DFT results

[optB86b-vdW] CrSi (space group P213): lattice constant a = 4.578 Å [measured: a = 4.629 Å (B20 (FeSi type), X-ray diffraction)]
[revPBE] Rb2AgVS4 (space group Fddd): lattice constant a = 5.921 Å, lattice constant b = 14.166 Å, lattice constant c = 24.632 Å [measured: a = 5.82, b = 13.359, c = 23.184 Å (diffraction, on the paper's own axes)]
[vdW-DF-cx] B1 NaF: lattice constant a = 4.688 Å [measured: a = 4.62 Å (298 K)]
[rev-vdW-DF2] zircon-type YPO4: lattice constant a = 6.911 Å, lattice constant c = 6.047 Å [measured: a = 6.895, c = 6.028 Å (xenotime)]
[revPBE+D3] γ′-Fe4N (space group Pm-3m): lattice constant a = 3.756 Å [measured: a = 3.795 Å]
[r2SCAN+D3] Rb5Li6B11O22 (space group C2): lattice constant a = 11.543 Å, lattice constant b = 7.093 Å, lattice constant c = 13.618 Å, cell angle β = 106.43 degrees
[PBE0] K3Cu3Th2S7 (space group Cmcm): lattice constant a = 4.074 Å, lattice constant b = 14.295 Å, lattice constant c = 24.699 Å
[AM05] LiN3 (space group C2/m): lattice constant a = 5.635 Å, lattice constant b = 3.350 Å, lattice constant c = 4.957 Å, cell angle β = 107.10 degrees [measured: a = 5.627, b = 3.319, c = 4.979 Å (on the paper's own axes)]
[revPBE+D3] B2 YMg (space group Pm-3m): lattice constant a = 3.733 Å [measured: a = 3.796 Å (experiment quoted from Pearson's Handbook)]
[r2SCAN+rVV10] Cr (space group Im-3m): lattice constant a = 2.945 Å [measured: a = 2.88 Å (bulk)]
[HSE06] AuCu3-type UAl3: lattice constant a = 4.290 Å [measured: a = 4.287 Å (cubic)]
[PBE+D3] half-Heusler LiCdP: lattice constant a = 6.017 Å [measured: a = 6.087 Å (experimental value quoted from Pearson's Handbook)]
[MS2] TaPt3 (space group P21/m): lattice constant a = 4.860 Å, lattice constant b = 5.522 Å, lattice constant c = 9.257 Å, cell angle β = 100.66 degrees
[HSEsol] antifluorite Mg2Ge: lattice constant a = 6.341 Å [measured: a = 6.38 Å (antifluorite, 298 K)]
[r2SCAN+D4] alpha-KHF2: lattice constant a = 5.598 Å, lattice constant c = 6.704 Å [measured: a = 5.67, c = 6.81 Å (tetragonal)]
[LAK] CaB4O7 (space group P21/c): lattice constant a = 7.812 Å, lattice constant b = 9.906 Å, lattice constant c = 14.439 Å, cell angle β = 121.40 degrees